{"formula": "orthorhombic SnSiO₄", "sg": "Pmn2₁, No. 31", "case": "+1.2% biaxial strain in the (001) plane", "xc": "PBE+D3", "calculated smallest direct gap [eV]": 1.426}
{"formula": "tetragonal Al₂AsSb", "sg": "P-4m2, No. 115", "xc": "DFT-HSE06", "calculated smallest direct gap [eV]": 1.425}
{"formula": "cubic Na₄Br₃Cl", "sg": "Pm-3m, No. 221", "xc": "DFT-HSE06", "calculated smallest direct gap [eV]": 5.507}
{"formula": "hexagonal La₂O₃", "sg": "P-3m1, No. 164", "case": "-3% biaxial strain in the (0001) plane", "experiment": "La2O3 (C-form, Ia-3): optical gap 5.6 eV (film, onset of strong absorption, UV absorption edge)", "xc": "DFT-PBEsol", "calculated smallest direct gap [eV]": 3.832}
{"formula": "CuAu-ordered GaAlN₂", "sg": "P-4m2, No. 115", "case": "-1% biaxial strain in the (001) plane", "xc": "HSE06@PBE", "calculated smallest direct gap [eV]": 4.230}
{"formula": "wurtzite AlP", "sg": "P6₃mc, No. 186", "experiment": "AlP (zincblende, F-43m): smallest direct gap 3.62 eV (298 K)", "xc": "PBEsol+D3(BJ)", "calculated smallest direct gap [eV]": 2.408}
{"formula": "AlN", "case": "+0.8% biaxial strain in the (11-20) plane", "experiment": "unstrained AlN (hexagonal, P63mc): band gap 6.3 eV", "xc": "PBE0@PBE", "calculated smallest direct gap [eV]": 6.095}
{"formula": "Al3B5N6P2", "sg": "P3m1", "xc": "HSE06@PBE", "calculated smallest direct gap [eV]": 0.556}
{"formula": "KLaHf2O6", "sg": "Amm2", "case": "at 8 GPa, started as Amm2", "xc": "DFT-HSE06", "calculated smallest direct gap [eV]": 5.268}
{"formula": "hexagonal Na₃Cl₂Br", "sg": "P-6m2, No. 187", "xc": "MS2", "calculated smallest direct gap [eV]": 4.672}
{"formula": "monoclinic Ga₃InO₆", "sg": "Cm, No. 8", "experiment": "In0.5Ga1.5O3 (alloy, monoclinic beta-Ga2O3 type (dominant), C2/m): band gap 4.55 eV (film)", "xc": "GLLB-SC", "calculated smallest direct gap [eV]": 3.875}
{"formula": "cubic spinel Ga₂ZnO₄", "xc": "HSE03", "calculated smallest direct gap [eV]": 4.324}
{"formula": "tetragonal SiO₂", "sg": "I-4, No. 82", "case": "-0.75% biaxial strain in the (110) plane", "experiment": "unstrained SiO2 (P42/mnm): optical gap 8.75 eV (single crystal, 290 K, optical absorption threshold)", "xc": "HSE06@PBE", "calculated smallest direct gap [eV]": 7.488}
{"formula": "triclinic Sn₄SiGe₃N₈", "sg": "P1, No. 1", "xc": "DFT-PBE", "calculated smallest direct gap [eV]": 1.639}
{"formula": "tetragonal Y₃Si₆N₁₁", "sg": "P4bm, No. 100", "case": "+2% uniaxial strain along [001], other dimensions held", "xc": "mBJ", "calculated smallest direct gap [eV]": 4.056}
{"formula": "ABW-type AlCsSiO₄", "case": "+2.4% shear strain between [010] and [001]", "xc": "DFT-HSE06", "calculated smallest direct gap [eV]": 6.440}
{"formula": "tetragonal GeSi₅N₈", "sg": "I-4, No. 82", "case": "+2% biaxial strain in the (001) plane", "xc": "HSE06@PBE", "calculated smallest direct gap [eV]": 5.203}
{"formula": "stannite Cu2CdGeSe4", "sg": "I-42m", "case": "-1.2% biaxial strain in the (001) plane", "experiment": "unstrained Cu2CdGeSe4 (α, stannite type, I-42m): band gap 1.2 eV", "xc": "PBEsol0", "calculated smallest direct gap [eV]": 1.172}
{"formula": "hexagonal GaScO₃", "sg": "P6₃/mmc, No. 194", "case": "+1% uniaxial strain along [0001]", "xc": "AM05", "calculated smallest direct gap [eV]": 2.920}
{"formula": "orthorhombic TiZr₂HfSe₈", "sg": "Amm2, No. 38", "xc": "HSEsol", "calculated smallest direct gap [eV]": 1.246}
{"formula": "4H-GeC", "xc": "HSE06@PBE", "calculated smallest direct gap [eV]": 4.199}
{"formula": "monoclinic AlGa₅N₆", "sg": "Cm, No. 8", "case": "+3% biaxial strain in the (001) plane, other dimensions held", "xc": "DFT-PBE", "calculated smallest direct gap [eV]": 1.551}
{"formula": "trigonal Y₂NAs", "sg": "P3m1, No. 156", "xc": "HSE06@PBE", "calculated smallest direct gap [eV]": 2.010}
{"formula": "PbPS₃", "case": "ultrathin sheet, +2% biaxial strain in its plane", "xc": "DFT-HSE06", "calculated smallest direct gap [eV]": 2.784}